DFT results

| crystal | space group | system | theory | remark | result | lab value |
|---|---|---|---|---|---|---|
| ZrCu4Ag | F-43m | - | PBEsol | - | volume 13.6 Å3/atom | - |
| CaFe3O5 | Cmcm | (130) surface | r2SCAN | - | surface energy γ 0.82 J/m^2 | - |
| In5 Sc3 | No. 65 | - | r2SCAN | - | calculated density 6.54 g/cm^3; formation energy with respect to competing phases 22 meV/atom; E_coh per atom 3.48 eV atom⁻¹; N(EF) 0.45 per eV per atom | - |
| yttrium scandium gallium garnet (Y3Sc2Ga3O12) | - | - | a fit to the RPA's screening (on r2SCAN's bands) | - | range-separation parameter μ 1.42 Å⁻¹ | - |
| Ba1 Se3 | No. 113 | - | HSE06 | - | volume 28.9 Å3/atom | volume = 28.15 Å³/atom (diffraction) |
| Mg3 S2 Se1 | No. 9 | - | an independent-particle absorption spectrum (r2SCAN+rVV10, shifted to G0W0's gap) | - | Abbe number 30.6; absorption onset (α = 1 μm⁻¹) 5.18 eV; long-wavelength birefringence in the independent-particle approximation 0.000; difference in optical absorption threshold between polarizations 0.09 eV; index of refraction n(λ → ∞) at the independent-particle level 1.93; high-frequency dielectric constant ε∞ in the independent-particle approximation 3.72 | - |
| Ba1 Ho2 Ni1 O5 | No. 71 | temperature: 300, mass of: Ni, mass: 12.0 | Boltzmann equation in r2SCAN+U, with Ni's mass set to 12 | without scattering by spins | r2SCAN+U phonon thermal conductivity in the b direction at room temperature from the Boltzmann transport equation with one element's atomic mass changed 3.84 W m⁻¹ K⁻¹; κL along c at room temperature (r2SCAN+U BTE, modified mass for one element) 3.20 W m⁻¹ K⁻¹ | - |
| Li1 Rh4 Sc3 | No. 166 | (11-23)-oriented surface | r2SCAN | - | E_vac − EF 3.63 eV | - |